{"compound": "SrCaW2O8", "space_group": "I-4, No. 82", "system": "at 15 GPa", "method": "r²SCAN+SOC", "computed band gap [eV]": 4.67}
{"compound": "In2B3N3Sb2", "space_group": "Cm", "system": "at 5 GPa", "method": "PBE", "computed band gap [eV]": 0.00}
{"compound": "MgZnO2", "space_group": "Pmc21, No. 26", "system": "uniaxial strain ε = -0.8% along [100]", "method": "rigid-ion Morse (force field)", "lowest optical phonon at the zone centre (negative if imaginary) [cm⁻¹]": 94.01}
{"compound": "SnHf5N8", "space_group": "R-3m", "method": "PBE", "volume [Å³ per atom]": 13.4}
{"compound": "trirutile MgSb2O6", "system": "biaxial ε_∥ = +1.5%, (001) plane", "method": "PET-OMat-S+D3(BJ) (machine-learned potential)", "energy relative to the unstrained cell [meV/atom]": 4.852, "mean in-plane stress, positive in tension [GPa]": 4.437}
{"compound": "CoSO4", "space_group": "Cmcm", "method": "PBEsol+U", "volume [Å³ per atom]": 11.0, "observed": "CoSO4 (Pnma): volume 11.45 Å³/atom (diffraction)"}
{"compound": "AgLiZnS2", "space_group": "I-4m2, No. 119", "system": "at the lattice parameters of KLiZnS2", "method": "HSE06@PBE", "computed smallest direct gap [eV]": 1.614}
{"compound": "In2AsSb", "space_group": "P-4m2, No. 115", "method": "LDA", "volume [Å³ per atom]": 30.5}
{"compound": "CaV2O6", "space_group": "C2/m", "method": "HSE06", "computed smallest direct gap [eV]": 4.529}
{"compound": "B2 NiTi", "space_group": "Pm-3m, No. 221", "method": "rSCAN", "volume [Å³ per atom]": 13.3, "observed": "NiTi (P21/m): volume 13.69 Å³/atom (diffraction)"}
{"compound": "GaInAsN", "space_group": "R3m", "method": "PET-OMAD-S (machine-learned potential)", "formation energy [eV per atom]": 0.16}
{"compound": "NbMoSi4", "space_group": "Cmmm, No. 65", "method": "PET-OMat-S (machine-learned potential)", "shear modulus (Hill average) [GPa]": 134.3, "Young's modulus (Hill average) [GPa]": 324.5}
{"compound": "Mg2Cd3Hg3O8", "space_group": "Pm, No. 6", "method": "HSE06", "computed band gap [eV]": 0.92}
{"compound": "Cd2AsCl", "space_group": "P3m1, No. 156", "system": "biaxial ε_∥ = +1%, (0001) plane", "method": "PBE", "energy relative to the unstrained cell [meV/atom]": 1.468, "mean in-plane stress, positive in tension [GPa]": 0.741}
{"compound": "TlCl", "space_group": "Fm-3m, No. 225", "method": "HSE06@PBE", "computed smallest direct gap [eV]": 3.299, "observed": "TlCl (CsCl structure, Pm-3m): smallest direct gap 3.41 eV (4.2 K, X6+ to X6-)"}
{"compound": "LiFeAsO4", "space_group": "I-4", "method": "PET-OMat-S (machine-learned potential)", "elastic constant C44 [GPa]": 24.09}
{"compound": "CuCrTe2", "space_group": "P-3m1, No. 164", "method": "PET-OMat-S (machine-learned potential)", "elastic constant C44 [GPa]": 14.80, "Poisson's ratio (Hill average)": 0.390, "longitudinal speed of sound in a polycrystal [km/s]": 3.475, "transverse speed of sound in a polycrystal [km/s]": 1.477, "elastic Debye temperature [K]": 178.6}
{"compound": "CoPtPdNi", "space_group": "Pmmm", "method": "PET-OMat-S (machine-learned potential)", "volume [Å³ per atom]": 13.3}
{"compound": "Zn8S7Se", "space_group": "Pm, No. 6", "system": "uniaxial strain ε = +3% along [010]", "method": "PET-MAD-S 1.6+D3(BJ) (machine-learned potential)", "volume [Å³ per atom]": 19.9}
{"compound": "Ta5MoC6", "space_group": "Cmmm, No. 65", "method": "RPBE", "density of states within about 0.4 eV of the Fermi level [states/eV per atom]": 0.370}
{"compound": "YSc3InN5", "space_group": "Cm", "system": "+1% biaxial strain in the (010) plane", "method": "PET-OMAD-S+D3(BJ) (machine-learned potential)", "energy relative to the unstrained cell [meV/atom]": 2.912, "mean in-plane stress, positive in tension [GPa]": 3.992}
{"compound": "Mn3SnC", "space_group": "R-3m", "method": "r²SCAN", "net magnetic moment [μB per atom]": 0.00, "observed": "Mn3SnC (cubic antiperovskite, Pm-3m): saturation moment per atom 0.234 μB (powder, 5 K, SQUID magnetization)"}
{"compound": "CuNi2AuSn2", "space_group": "P-3m1, No. 164", "system": "at the lattice parameters of CuPd2AuSn2", "method": "PBE", "density of states within about 0.2 eV of the Fermi level [states/eV per atom]": 0.419}
{"compound": "NiCu3", "space_group": "R-3m", "system": "+1% biaxial strain in the (0001) plane", "method": "PBE", "density of states within about 0.2 eV of the Fermi level [states/eV per atom]": 0.543, "mean Fermi velocity [10⁵ m/s]": 5.231, "energy relative to the unstrained cell [meV/atom]": 1.460}
{"compound": "Ta2O5", "space_group": "C2/m, No. 12", "system": "C2/m symmetry prior to optimization", "method": "PBEsol", "volume [Å³ per atom]": 17.9, "observed": "Ta2O5 (Pmmm): volume 12.73 Å³/atom (diffraction)"}
{"compound": "CsV2P2", "space_group": "I4/mmm, No. 139", "system": "at the lattice parameters of CsMn2P2", "method": "PBEsol", "density of states within about 0.2 eV of the Fermi level [states/eV per atom]": 0.918}
{"compound": "In7P6As", "space_group": "R3m, No. 160", "system": "biaxial ε_∥ = -0.8%, (0001) plane", "method": "PBEsol", "remark": "doubtful: the gap is so narrow that the bands may be inverted", "mean electron effective mass [electron masses]": 0.03}
{"compound": "BaPr2FeS5", "space_group": "I4/mcm, No. 140", "method": "PBE", "lattice constant a [Å]": 7.935, "lattice constant c [Å]": 13.50}
{"compound": "Hf2ZrTiN4", "space_group": "P2/m, No. 10", "system": "biaxial ε_∥ = -0.5%, (001) plane", "method": "PBEsol", "computed band gap [eV]": 0.00}
{"compound": "Zn4Ta2O9", "space_group": "P-3c1", "system": "-0.5% biaxial strain in the (0001) plane", "method": "PET-MAD-S 1.6 (machine-learned potential)", "energy relative to the unstrained cell [meV/atom]": 0.603, "mean in-plane stress, positive in tension [GPa]": -1.795}
{"compound": "B2 CoAl", "space_group": "Pm-3m, No. 221", "method": "EAM (force field)", "volume [Å³ per atom]": 13.1}
{"compound": "TaTe4", "space_group": "P4/mcc, No. 124", "method": "r²SCAN", "volume [Å³ per atom]": 30.3, "observed": "TaTe4 (P4cc): volume 28.89 Å³/atom (diffraction)"}